DFT results

formula  space group  case  experiment  theory  remark  result
FeSi-type RuSi  P213  -  band gap = 0.26 eV (electrical transport)  LDA (VWN)  -  computed maximum bandgap in the neighbourhood of the Fermi energy 0.220 eV; computed energy separation between the highest filled and lowest empty states 0.220 eV
monoclinic Cs3RbAg2P2  #6  neutral Rb on the Ag site, 32-site supercell  -  PBE0  -  computed maximum bandgap in the neighbourhood of the Fermi energy 2.050 eV; computed energy separation between the highest filled and lowest empty states 2.050 eV
monoclinic CsLiCdO2  #12  -  -  DFT-HSE06  -  computed maximum bandgap in the neighbourhood of the Fermi energy 2.905 eV; computed energy separation between the highest filled and lowest empty states 2.905 eV
monoclinic AgZnGaS3  #8  -  -  DFT-HSE06  -  computed maximum bandgap in the neighbourhood of the Fermi energy 1.884 eV; computed energy separation between the highest filled and lowest empty states 1.884 eV
trigonal Mn2GeI6  #162  -  -  DFT-HSE06  not the ground state  computed maximum bandgap in the neighbourhood of the Fermi energy 3.232 eV; computed energy separation between the highest filled and lowest empty states 3.232 eV; highest spin moment of any atom 4.693 μ_B
double perovskite Sr2AlNbO6  -  Ga on the Nb site, substitution level 1/4  -  LC-ωPBE  doubtful: the run may have ended in a false, metastable or unconverged electronic or spin state  computed maximum bandgap in the neighbourhood of the Fermi energy 6.274 eV; computed energy separation between the highest filled and lowest empty states 0.000 eV; total magnetic moment per cell 0.500 μ_B; highest spin moment of any atom 0.049 μ_B
MgCd2Zn3S6  Cm  neutral Zn-on-Cd antisite (site 1 of 2), 36-atom cell  -  GW (G0W0 from r2SCAN)  -  computed maximum bandgap in the neighbourhood of the Fermi energy 3.088 eV; computed energy separation between the highest filled and lowest empty states 3.088 eV
Sn3O4  P21/c  Se substituting for Sn (6-fold site), 1 in 12  Sn3O4 (P21/c): band gap = 2.46 eV (powder, nanostructure, UV-vis diffuse reflectance)  DSH  -  computed maximum bandgap in the neighbourhood of the Fermi energy 2.296 eV; computed energy separation between the highest filled and lowest empty states 2.296 eV
monoclinic InAl5N5P  #8  neutral N vacancy defect (site 2 of 5), 36-site supercell  -  DFT-HSE06  -  computed maximum bandgap in the neighbourhood of the Fermi energy 0.406 eV; computed energy separation between the highest filled and lowest empty states 0.000 eV
chalcopyrite AgInTe2  -  Hf on the In site, substitution level 1/8  undoped AgInTe2 (chalcopyrite, I-42d): band gap = 0.96 eV  DFT-PBEsol  doubtful: the moment doesn't fit the electron count, so bands are partly filled on this k-mesh  computed maximum bandgap in the neighbourhood of the Fermi energy 0.358 eV; computed energy separation between the highest filled and lowest empty states 0.000 eV
trigonal MgCd2Te3  #156  -  -  HSEsol  -  computed maximum bandgap in the neighbourhood of the Fermi energy 1.743 eV; computed energy separation between the highest filled and lowest empty states 1.743 eV
MgAg2GaF7  Imma  Cl substituting for F (next to 1 Ga), 1 in 28  -  DD-r2SCANH  -  computed maximum bandgap in the neighbourhood of the Fermi energy 6.219 eV; computed energy separation between the highest filled and lowest empty states 6.219 eV